| Formula | Symmetry | System | Functional | Remark | Result | observed |
|---|---|---|---|---|---|---|
| As4 Ga8 N1 P3 | R3m | - | MACE-MPA-0 (machine-learned potential) | - | volume 21.0 Å³ per atom | - |
| Co1 F6 Fe1 Na1 | P4$_2$nm | - | r2SCAN meta-GGA | - | largest spin moment on one atom 4.270 μB | - |
| Ba2HfZrO6 | P4/mmm | - | DFT (PBEsol) | - | lattice constant a 4.164 Å; lattice constant c 8.330 Å; density 7.363 g/cm³; mean distance to the nearest neighbour 2.249 Å; shortest distance from Hf to its first shell of neighbours 2.068 Å; longest distance from Hf to its first shell of neighbours 2.082 Å | - |
| silicon(IV) oxide (SiO$_2$) | Pna2$_1$ | uniaxial strain ε = +0.8% along [001] | DFT (PBEsol) | without LO-TO splitting | highest zone-center phonon frequency 1178 cm⁻¹ | unstrained SiO2 (P42/mnm): highest zone-centre phonon 966.2 cm⁻¹ (Raman) |
| InN | F-43m | - | DFT (PBEsol) | - | shear modulus (Hill average) 52.75 GPa; Young's modulus (Hill average) 140.0 GPa; elastic constant C11 171.9 GPa; elastic constant C12 116.0 GPa; elastic constant C44 80.59 GPa; Poisson's ratio (Hill average) 0.327 | - |
| Al1 Ga2 In1 O6 | R3 | uniaxial strain ε = +1% along [1$\bar{1}$00] | DFT (PBE) | - | mean electron effective mass 0.23 electron masses | - |
| Hf2 S5 Se1 Ti1 | - | sheet | WC | - | calculated smallest direct gap 0.359 eV | - |
| Ta4 W3 | R$\bar{3}$m | - | EAM (force field) | doubtful: it relaxed to a cell whose proportions differ from the given one's by over 8% | volume 17.6 Å³ per atom | - |
| Mo2 S8 V1 W1 | Pmm2 | (100) in-plane biaxial strain of -2.25%, no out-of-plane cell relaxation | PBE+D3(BJ) | - | density of states within about 0.4 eV of the Fermi level 0.243 states/eV per atom; energy relative to the unstrained cell 9.995 meV/atom; mean in-plane stress, positive in tension -4.161 GPa | - |
| NiAs-type baria | - | uniaxial strain ε = -2.4% along [1$\bar{1}$00] | AM05 | - | calculated band gap 2.39 eV | unstrained BaO (Fm-3m): band gap 4.2 eV (single crystal) |
| In1 N2 Sc1 | P3m1 | - | rev-vdW-DF2 | - | calculated band gap 1.35 eV | - |
| Fe1 S4 Ta1 | Cmmm | - | DFT (PBEsol) | doubtful: it includes the strain energy of another functional's geometry | formation energy -0.72 eV per atom | - |
| yttrium sesquioxide (Y$_2$O$_3$) | R3m | pressurized to 2 GPa | HSE06@PBE | - | calculated band gap 4.72 eV | Y2O3 (Ia-3) at ambient pressure: band gap 5.7 eV |
| Ge7 Si6 Sn1 | C2 | biaxially strained by +1% in the (100) plane | DFT (PBEsol) | - | lattice constant a 12.47 Å; lattice constant b 5.673 Å; lattice constant c 8.967 Å; density 4.211 g/cm³; mean distance to the nearest neighbour 2.422 Å; shortest distance from Si to its first shell of neighbours 2.402 Å | - |
| Hf1 N6 Ti2 V3 | C2/m | - | PET-OMAD-S (machine-learned potential) | - | volume 9.2 Å³ per atom | - |
| MnPd | P4/mmm | - | PBE+rVV10L | - | density of states within about 0.4 eV of the Fermi level 0.492 states/eV per atom; largest spin moment on one atom 3.738 μB | MnPd (CuAuI type, P4/mmm): ordered moment 4.4 μB (for Mn, 298 K, neutron diffraction) |
| Al2PAs | R3m | - | GFN1-xTB (tight binding) | without LO-TO splitting | highest zone-center phonon frequency 393 cm⁻¹ | - |
| S4 Ti1 V1 | P$\bar{3}$m1 | - | PBE+D3(BJ) | - | lowest optical phonon at the zone centre (negative if imaginary) 50.05 cm⁻¹ | - |
| C1 Ge1 Sn2 | Cm | - | DFT (PBE) | - | calculated band gap 0.00 eV | - |
| cuprite red copper oxide | - | - | HSEsol | - | calculated band gap 1.91 eV | band gap 2.17 eV (cuprite) |
| Hf1 O6 Si2 | C2 | - | DFT (PBE) | - | density 3.766 g/cm³; mean distance to the nearest neighbour 1.666 Å; lattice constant a 9.902 Å; lattice constant b 5.012 Å; lattice constant c 5.879 Å; β of the conventional cell 91.83 ° | - |
| Na4SnO3 | Cc | - | GLLB-SC | - | mean electron effective mass 1.39 electron masses | - |
| C3 Ti2 V1 | Immm | - | GFN1-xTB (tight binding) | without LO-TO splitting | highest zone-center phonon frequency 591 cm⁻¹ | - |
| Bi1 Sb1 W1 | Pmn2$_1$ | - | PET-OMAD-S (machine-learned potential) | doubtful: it relaxed to a cell whose proportions differ from the given one's by over 8%; without LO-TO splitting | highest zone-center phonon frequency 214 cm⁻¹ | - |
| MgLu | Pm-3m | on the lattice of MgDy | DFT (PBEsol) | - | mean distance to the nearest neighbour 3.266 Å; mean distance from the Lu site to its 8 nearest neighbours 3.266 Å | - |
| ScPb2TaO6 | Amm2 | - | DFT (PBEsol) | - | lowest optical phonon at the zone centre (negative if imaginary) 44.37 cm⁻¹ | - |
| Bi5 Ga1 In4 | I$\bar{4}$m2 | - | DFT (PBE) | - | formation energy 0.02 eV per atom | - |
| Mo1 Ni1 Si1 | F$\bar{4}$3m | - | r2SCAN meta-GGA | - | lowest optical phonon at the zone centre (negative if imaginary) 254.4 cm⁻¹ | - |
| AlBN2 | R3m | - | r2SCAN meta-GGA | - | mean electron effective mass 0.42 electron masses | - |
| Au1 Li1 Sn1 Zn1 | F$\bar{4}$3m | pressurized to 4.5 GPa | optB86b-vdW | - | volume 16.8 Å³ per atom | - |
| W2Se3Te | Imm2 | -1.5% biaxial strain in the (010) plane | PBE+D3(BJ) | - | longest distance from Se to its first shell of neighbours 2.539 Å; strain normal to the (010) plane 0.659 % | - |
| Bi2 Cl1 Hf1 I1 Zr1 | - | sheet | r2SCAN meta-GGA | - | calculated band gap 0.00 eV | - |